monoclinic TaVO₅ in Pm | HSE06+D3(BJ) | computed direct gap E_g,dir 2.549 eV
orthorhombic CSn₂ in Imma | DFT-PBEsol | density ρ 6.788 g/cm^3 | average nearest-neighbor distance 2.075 angstrom | length of lattice vector a 2.806 angstrom | b-axis length 13.79 angstrom | c-axis length 6.309 angstrom | mean first-shell distance at the Sn site 2.332 angstrom
Sb2Se3, sheet | DFT-PBE | conduction band minimum below the vacuum level 4.46 eV
rock-salt TiN in Fm-3m | PET-MAD-S 1.6 (machine-learned potential) | mean atomic volume 9.5 Å^3/atom; vs experiment: volume = 9.49 Å³/atom (diffraction)
cubic Sr₂TiSnO₆ in Fm-3m, ε = -2.4% along [110], all other strain components zero | rigid-ion Morse (force field) | strain-induced change in total energy 7.077 meV atom⁻¹ | σ (uniaxial, tension positive) -7.626 GPa
hexagonal AuNiO₂ in P6₃/mmc | DFT-PBE | mean atomic volume 11.7 Å^3/atom
hexagonal ordered WS₁.₅Se₀.₅ in P-6m2, P-6m2 atomic arrangement with 20% mixed pairs | GFN1-xTB (tight binding) (remark: doubtful: it relaxed to a cell whose proportions differ from the given one's by over 8%) | energy relative to the P-3m1 ordering with 20% unlike pairs 0.847 meV atom⁻¹
tetragonal Bi₄Ti₃O₁₂, initial structure: Fmmm | DFT-PBE | ΔE (vs. I4/mmm phase) 0.00 meV atom⁻¹